{"compound": "Bi₄GeTe₇", "space_group": "P3̄m1, #164", "lab value": "a = 4.36, c = 23.92 Å (powder XRD)", "method": "DFT (LDA)", "lattice constant a [Å]": 4.311, "lattice constant c [Å]": 23.368}
{"compound": "cubic BP", "lab value": "volume = 11.77 Å³/atom (diffraction)", "method": "DFT-PBE", "volume [Å³/atom]": 11.8}
{"compound": "FeGeO₆H₆", "space_group": "P1, #1", "lab value": "FeGeO6H6 (tetragonal stottite, P42/n): bulk modulus = 78.4 GPa (single crystal, 300 K, high-pressure single-crystal X-ray diffraction)", "method": "DFT-r2SCAN", "bulk modulus [GPa]": 87}
{"compound": "L12-ordered IrMn₃", "lab value": "ordered moment = 2.6 μB (L12 (AuCu3 type), for Mn)", "method": "OFR2", "spin moment of Mn [μB]": 2.83}
{"compound": "GaBa₂Se₄", "space_group": "P2₁/c, #14", "lab value": "a = 13.239, b = 6.431, c = 20.643 Å (single crystal, single-crystal X-ray diffraction, on the paper's own axes)", "method": "r2SCAN+rVV10", "lattice constant a [Å]": 13.229, "lattice constant b [Å]": 6.438, "lattice constant c [Å]": 20.620, "cell angle β [degrees]": 104.36}
{"compound": "α-quartz-type GaAsO₄", "lab value": "C11 = 59.3 GPa (by Brillouin spectroscopy, on a single crystal), C12 = 21.1 GPa (single crystal, Brillouin spectroscopy)", "method": "BEEF-vdW", "isotropic shear modulus [GPa]": 24.6, "isotropic Young's modulus [GPa]": 60.7, "isotropic Poisson's ratio": 0.234, "elastic constant C11 [GPa]": 59.2, "elastic constant C12 [GPa]": 20.7, "elastic constant C13 [GPa]": 25.3}
{"compound": "Na₃Li(SO₄)₂·6H₂O", "space_group": "R3c, #161", "method": "HSEsol", "isotropic shear modulus [GPa]": 16.6, "isotropic Young's modulus [GPa]": 42.7, "isotropic Poisson's ratio": 0.287, "elastic constant C11 [GPa]": 58.3, "elastic constant C12 [GPa]": 23.2, "elastic constant C13 [GPa]": 20.1}
{"compound": "ZnErCsTe₃", "space_group": "Cmcm, #63", "lab value": "volume = 35.01 Å³/atom (153 K, diffraction)", "method": "DFT-PBEsol", "volume [Å³/atom]": 34.5}
{"compound": "B2 RhSc", "lab value": "formation enthalpy = -189 kJ/mol", "method": "DFT-PBE", "formation energy [eV/atom]": -1.01}
{"compound": "B33 HfPt", "space_group": "Cmcm", "lab value": "formation enthalpy = -226 kJ/mol, or -1.171 eV/atom (experimental value quoted from Gachon et al.)", "method": "BEEF-vdW, with its ensemble's spread", "formation energy [eV/atom]": -1.07}
{"compound": "antifluorite Na₂Te", "lab value": "volume = 32.42 Å³/atom (diffraction)", "method": "rev-vdW-DF2", "volume [Å³/atom]": 32.2}
{"compound": "Rb₃Ti₃O₂₀P₅", "space_group": "Pca2₁, #29", "lab value": "a = 18.297, b = 6.304, c = 14.794 Å (orthorhombic, single crystal, 296.15 K, single-crystal XRD, on the paper's own axes)", "method": "rVV10", "lattice constant a [Å]": 18.411, "lattice constant b [Å]": 6.375, "lattice constant c [Å]": 14.921}
{"compound": "hexagonal FeGe", "lab value": "FeGe (P213): volume = 12.89 Å³/atom (diffraction)", "method": "MACE-MPA-0 (a learned potential that was trained on PBE), at its own relaxed structure and not DFT's", "volume [Å³/atom]": 14.2}
{"compound": "EuB6", "space_group": "Pm-3m", "lab value": "saturation moment per atom = 1 μB (cubic hexaboride)", "method": "DFT-PBE", "net magnetic moment [μB/atom]": 0.98}
{"compound": "TiFe", "space_group": "Pm-3m", "lab value": "formation enthalpy = -45 kJ/mol (298 K, solution calorimetry in liquid Al)", "method": "vdW-DF3-opt2", "formation energy [eV/atom]": -0.47}
{"compound": "jadarite (LiNaHSiB₃O₈)", "method": "rVV10", "lattice constant a [Å]": 6.769, "lattice constant b [Å]": 13.873, "lattice constant c [Å]": 7.695, "cell angle β [degrees]": 124.07}
{"compound": "rock-salt SrS", "space_group": "Fm3̄m, #225", "lab value": "a = 6.02 Å (cubic)", "method": "DFT-PBEsol", "lattice constant a [Å]": 5.970}
{"compound": "half-Heusler BiPdGd", "method": "rev-vdW-DF2", "formation energy [eV/atom]": -0.94}
{"compound": "Ta₄CaO₁₁", "space_group": "P6₃22, #182", "method": "DFT-PBEsol", "remark": "of the electrons alone, at long wavelengths", "refractive index": 2.28, "birefringence": 0.0738}
{"compound": "TiOCl", "space_group": "Pmmn, #59", "lab value": "volume = 17.14 Å³/atom (diffraction)", "method": "DFT-r2SCAN", "volume [Å³/atom]": 17.6}
{"compound": "galena (PbS)", "space_group": "Fm-3m", "lab value": "shear modulus = 31.9 GPa (galena, single crystal, 298 K), Young's modulus = 70.2 GPa (300 K, from measured sound speeds, ultrasonic pulse-echo), Poisson's ratio = 0.28 (300 K, ultrasonic pulse-echo), C11 = 127 GPa (galena, single crystal, 298 K), C12 = 29.8 GPa (300 K)", "method": "BEEF-vdW", "isotropic shear modulus [GPa]": 29.2, "isotropic Young's modulus [GPa]": 73.3, "isotropic Poisson's ratio": 0.257, "elastic constant C11 [GPa]": 118, "elastic constant C12 [GPa]": 16.4, "elastic constant C13 [GPa]": 16.4}
{"compound": "cubic CoSe₂", "lab value": "Debye temperature = 345 K (calorimetric, low-temperature specific heat)", "method": "r2SCANh", "Debye temperature [K]": 279}
{"compound": "cubic ZrO₂", "space_group": "Fm3̄m, #225", "lab value": "ZrO2 (monoclinic, P21/c): formation enthalpy = -258.5 kcal/mol, or -3.737 eV/atom (298 K)", "method": "vdW-DF2", "formation energy [eV/atom]": -3.71}
{"compound": "C40 TaSi₂", "lab value": "volume = 14.47 Å³/atom (diffraction)", "method": "revPBE", "volume [Å³/atom]": 14.8}
{"compound": "MoVO₅", "space_group": "P4/n, #85", "method": "DFT-r2SCAN", "cohesive energy [eV per atom]": 5.80}
{"compound": "In₅CoCe", "space_group": "P4/mmm, #123", "method": "BLYP", "remark": "in its own antiferromagnetic order", "net magnetic moment [μB/atom]": 0.00}
{"compound": "ScSI", "space_group": "Pmmn, #59", "method": "revPBE", "remark": "it relaxed far from the starting structure", "lattice constant a [Å]": 3.966, "lattice constant b [Å]": 5.138, "lattice constant c [Å]": 11.964}
{"compound": "Ba3MgSb2O9", "space_group": "P63/mmc", "lab value": "volume = 14.21 Å³/atom (diffraction)", "method": "HSEsol", "volume [Å³/atom]": 13.9}
{"compound": "phenacite (Be₂SiO₄)", "lab value": "refractive index = 1.654 (phenacite, at 589 nm, single listed index), size of the birefringence = 0.016 (phenakite, single crystal, at 589 nm)", "method": "RPBE", "remark": "of the electrons alone, at long wavelengths", "refractive index": 1.69, "birefringence": 0.0168}
{"compound": "LaTe₃", "space_group": "Cmcm, #63", "method": "r2SCAN+rVV10", "formation energy [eV/atom]": -1.25}
{"compound": "PdGa", "space_group": "P213", "lab value": "volume = 14.68 Å³/atom (295 K, diffraction)", "method": "DFT (LDA)", "volume [Å³/atom]": 14.1}
{"compound": "EuLiPSe₄", "space_group": "Ama2, #40", "method": "rev-vdW-DF2", "spin moment of Eu [μB]": 6.74}